Simulation summary

SeICl (P1) / HSE06+D3(BJ) / volume 34 Å³ per atom
LuInB2O6 (R-3) / HSE06 hybrid DFT / volume 11 Å³ per atom
Sn3Si6C (Imm2), pressure: 1 GPa / HSE03 / volume 21 Å³ per atom
Be4Te3Se (Amm2), under biaxial strain of +1% in the (010) plane / DFT (PBEsol) / volume 22 Å³ per atom
Rb2Li2OBr2 (I4/mmm) / revTPSS / volume 25 Å³ per atom
MgY2Al (Immm) / HSE06 hybrid DFT / volume 25 Å³ per atom
InGa6AlN8 (P-42m) / r2SCAN meta-GGA / volume 12 Å³ per atom
Zn4InGaO7 (P6_3/mmc), under biaxial strain of -3.6% in the (11-20) plane / SevenNet-0 (machine-learned potential) / volume 12 Å³ per atom
Z-phase TaCrN, under biaxial strain of -0.75% in the (001) plane / r2SCAN meta-GGA / volume 11 Å³ per atom
W3Mo5 (Fmmm) / DFT (PBEsol) / volume 15 Å³ per atom
In3GaSe2S2 (R3m), under biaxial strain of -1% in the (0001) plane / HSE06+D3(BJ) / volume 25 Å³ per atom
Ca2IrCuC (P4/mmm) / SOGGA / volume 19 Å³ per atom
In2AlGaSe4 (I-42m) / HSE06 hybrid DFT / volume 26 Å³ per atom
Mg4Al (Immm) / DFT-LDA / volume 21 Å³ per atom
α-Pt2Si, uniaxially strained by +1% along [001] / DFT (PBEsol) / volume 15 Å³ per atom; vs lab value: unstrained Pt2Si (I4/mmm): volume 15.49 Å³/atom (diffraction)
InAl3As2Sb2 (R3m), under biaxial strain of -1.5% in the (0001) plane / r2SCAN+SOC / volume 27 Å³ per atom
CdFe2SiP (I4mm) / DFT (PBEsol) / volume 13 Å³ per atom
LaCaCu2Ga2 (P-3m1) / r2SCAN+D3(BJ)+SOC / volume 21 Å³ per atom
GeO2 (Pna2_1), uniaxially strained by +1% along [100] / ωB97X / volume 16 Å³ per atom; vs lab value: unstrained GeO2 (P42/mnm): volume 9.26 Å³/atom (diffraction)
YMn2Ga2C (P4/mmm) / DFT (PBEsol) / volume 14 Å³ per atom
Ge4Si3C (Pm), under biaxial strain of -2.4% in the (100) plane / r2SCAN meta-GGA / volume 18 Å³ per atom
Al3As2N (Cmc2_1) / PET-OMAD-S (machine-learned potential) / volume 18 Å³ per atom
As2S2Se (R-3m) / rVV10 / volume 22 Å³ per atom
Zr2TaNbGe2 (Immm), under biaxial strain of +1.5% in the (001) plane / r2SCAN meta-GGA / volume 19 Å³ per atom